When TaWB (space group Cmcm) is calculated with r2SCAN, the V/N is 12.8 Å³ per atom.
We ran DD-PBE0 on KAcTe2 (space group P6_3/mmc) and found that its calculated band gap is 2.89 eV.
We ran r2SCAN+D4 on Cd2Hg2ZnS5 (space group R3m) and found that its m_e* is 0.09 mₑ.
We ran r2SCAN on ordered Mg0.8Zn0.2S0.4Se0.6 (space group Imm2) (+0.75% (001) biaxial strain) and found that its lowest Γ-point phonon frequency excluding acoustic modes (imaginary reported as negative) is 54.52 cm⁻¹, its average electronic part of the relative permittivity is 4.390 and its directionally averaged long-wavelength refractive index is 2.095.
As measured, ZrMo2O8 (C2/c) has a volume of 13.00 Å³/atom (diffraction). When zirconium molybdate (space group C2/m) is calculated with rVV10, the V/N is 15.2 Å³ per atom.
We ran r2SCAN on K2CaH3F (space group Immm) (+1% biaxial (001) strain at constant perpendicular cell length) (remark: without LO-TO splitting) and found that its highest optical phonon frequency at Γ is 1234 cm⁻¹.
We ran PET-OMAD-S (machine-learned potential) on Cd3SnSe4 (space group I-42m) (remark: doubtful: the cell is unstable against strain in DFT) and found that its c11 is 55.59 GPa, its c12 is 46.98 GPa, its c13 is 45.99 GPa, its c33 is 55.83 GPa and its c44 is -7.72 GPa.
As measured, unstrained CuBS2 (I-42d) has a = 5.044, c = 8.947 Å (powder X-ray diffraction). We ran PBEsol on chalcopyrite CuBS2 (uniaxially strained by +4.5% along [001]) and found that its lattice parameter along the a axis is 4.877 Å, its unit-cell edge length c is 9.417 Å, its density is 4.107 g/cm³, its mean distance to the closest neighbouring atom is 2.026 Å, its shortest B–X distance (X in the first shell) is 1.955 Å and its longest B–X distance (X = first-shell neighbor) is 1.955 Å.
We ran Tersoff (force field) on ordered Si0.25Ge0.75 (space group R3m) (+1.5% (0001) biaxial strain) and found that its V/N is 22.5 Å³ per atom.
When SnSTe (space group F-43m) is calculated with r2SCAN, the lattice parameter along the a axis is 11.21 Å, the density is 5.252 g/cm³ and the mean distance to the closest neighbouring atom is 2.718 Å.
When BeAt2 (space group C2/c) is calculated with optPBE-vdW, the V/N is 39.3 Å³ per atom.
We ran HSE06 on CdSnBiSb (space group I2_12_12_1) and found that its calculated band gap is 0.00 eV.
When Ba2SrPbTe4 (space group P2/m) is calculated with AM05 (remark: doubtful: it includes the strain energy of another functional's geometry), the heat of formation is -1.39 eV per atom.
We ran EAM (force field) on AgPtCuAl (space group Pmmm) and found that its V/N is 14.6 Å³ per atom.
We ran PBEsol+D3(BJ)+SOC on ordered In0.25Al0.75P0.5Sb0.5 (space group R3m) and found that its c13 is 38.18 GPa, its c33 is 127.2 GPa, its c44 is 27.11 GPa, its ν_H is 0.293, its calculated Vickers hardness (empirical relation) is 4.848 GPa and its longitudinal wave speed c_L in a polycrystal is 5.140 km s⁻¹.
When AgCuHgSnTe4 (space group I-4) (pressure: 4 GPa) is calculated with r2SCAN+rVV10+SOC, the V/N is 29.3 Å³ per atom.
In experiments on unstrained ScS (Fm-3m), the volume is 17.23 Å³/atom (diffraction). We ran optB86b-vdW on rock-salt ScS (space group Fm-3m) (-1.5% uniaxial strain along [001]) and found that its V/N is 17.2 Å³ per atom.
We ran PBEsol on Rb2SrCdCl6 (space group Fm-3m) (remark: without LO-TO splitting) and found that its highest optical phonon frequency at Γ is 289 cm⁻¹.
When LaPd4Au (space group Cmmm) is calculated with HSE12s+SOC, the density of states within about 0.2 eV of the Fermi energy is 0.222 states/eV per atom.
When ScAgCd2 (space group Fm-3m) is calculated with r2SCAN-L, the V/N is 20.0 Å³ per atom.
We ran r2SCAN on Sc2ZrPdPt2 (space group C2/c) (+2% biaxial (001) strain at constant perpendicular cell length) and found that its lowest Γ-point phonon frequency excluding acoustic modes (imaginary reported as negative) is -50.96 cm⁻¹.
When ordered InAs0.75Sb0.25 (space group P3m1) is calculated with PBEsol (remark: doubtful; metallic, and in good metals electrons carry most of the heat; the lattice part leaves out scattering by electrons, so may be too high), the κ_L,c(300 K) is 8.327 W/mK.
When ordered Ba0.5Ca0.5Te (space group R3m) (using the BaSrTe2 cell parameters) is calculated with DD-RSH-CAM, the calculated direct band gap is 3.193 eV.
We ran PBEsol on RaSrBr4 (space group R-3m) (+3% (0001) biaxial strain) and found that its static dielectric constant ε_0 is 10.0.